MgH4O2I2 (space group C2/m); DD-r2SCANH; calculated direct band gap: 6.574 eV
orthorhombic ordered Ga$_{0.6}$Al$_{0.4}$P$_{0.6}$Sb$_{0.4}$ (space group Imm2); hybrid DFT (HSE06); calculated direct band gap: 1.047 eV
tetragonal As1 Ca4 Cl1 Se2 (space group I4/mmm); DD-r2SCANH; calculated direct band gap: 2.724 eV
hexagonal ZnO (zinc oxide) (space group P6$_3$mc); HSE03; calculated direct band gap: 2.160 eV [measured: ZnO (wurtzite, P63mc): band gap 3.2 eV]
orthorhombic Ta$_2$O$_5$ (tantalum oxide) (space group Cmmm), ε$_{biax}$ = +2.4% in the (010) plane, all other strains zero; DFT (LDA); calculated direct band gap: 2.444 eV [measured: unstrained Ta2O5 (Amm2): band gap 4.0 eV (powder, diffuse reflectance)]
cubic Ca$_2$Ta$_2$O$_7$ (calcium tantalum oxide) (space group Fd$\bar{3}$m), under 7.5 GPa; r2SCANh; calculated direct band gap: 3.586 eV
monoclinic LuYO$_4$ (lutetium yttrium oxide) (space group Cm); revTPSS; calculated direct band gap: 3.983 eV
trigonal Mg2 O4 Si1 (space group P$\bar{3}$m1); v2-sregTM; calculated direct band gap: 5.000 eV [measured: Mg2 O4 Si1 (forsterite, olivine, Pnma): band gap 8.8 eV (approximate)]
rhombohedral CsRhSe$_2$ (cesium rhodium selenide) (space group R3m); QSGW; calculated direct band gap: 2.340 eV
Mg5CdO6 (space group P2/m); M06; calculated direct band gap: 5.536 eV
triclinic Cd5 S4 Te2 Zn1 (space group P1); hybrid DFT (HSE06); calculated direct band gap: 1.430 eV
rhombohedral Ge1 H6 K2 O6 (space group R$\bar{3}$); hybrid DFT (HSE06); calculated direct band gap: 6.272 eV
tetragonal ordered ZnS$_{0.25}$Se$_{0.25}$Te$_{0.5}$ (space group P$\bar{4}$2m); GW (G₀W₀@HSE06); calculated direct band gap: 2.273 eV
trigonal Al1 F1 K2 O2 (space group P$\bar{3}$m1), using the K$_2$RhO$_2$F cell parameters; hybrid DFT (HSE06); calculated direct band gap: 5.292 eV
orthorhombic O8 Se3 Te1 (space group Ama2); DSH; calculated direct band gap: 6.075 eV
orthorhombic Al6 As1 Sb5 (space group Pmm2); hybrid DFT (HSE06); calculated direct band gap: 1.537 eV
monoclinic Cu2 Hf1 S1 Te2 (space group C2/m); r2SCAN+D3(BJ); calculated direct band gap: 0.738 eV
SrHgAsH (space group P3m1); revTPSS; calculated direct band gap: 0.388 eV
triclinic ordered Cu$_2$ZnSiSe$_{2.5}$S$_{1.5}$ (space group P1), under +2.25% shear between [001] and [100]; evGW0@PBEsol; calculated direct band gap: 1.801 eV
CuPt-ordered GaP$_{0.5}$As$_{0.5}$ (space group R3m); hybrid DFT (HSE06); calculated direct band gap: 1.890 eV [measured: GaP0.5As0.5 (alloy, F-43m): smallest direct gap 2.04 eV (polycrystal, 1e+17 carriers per cm³, 300 K, electroreflectance)]
monoclinic K1 La1 Rb1 Te4 Y1 (space group P2/m), ε$_{biax}$ = +1.6% in the (001) plane, all other strains zero; hybrid DFT (HSE06); calculated direct band gap: 2.252 eV; energy difference ΔE with respect to the unstrained lattice: 4.100 meV atom⁻¹; half-trace of the in-plane stress tensor (compression negative): 1.030 GPa
rhombohedral Cd1 In1 P1 Se1 (space group R3m); hybrid DFT (HSE06); calculated direct band gap: 1.341 eV; hole effective mass (harmonic mean over directions): 0.206 m0
tetragonal As1 Cd4 P2 Rb1 (space group P4/mmm), using the RbMg$_4$P$_2$As cell parameters; DFT (PBEsol); calculated direct band gap: 0.211 eV
orthorhombic Hg1 S1 Te2 Zn2 (space group Imm2), using the Cd$_2$HgSTe$_2$ cell parameters; evGW0@r2SCAN; calculated direct band gap: 0.820 eV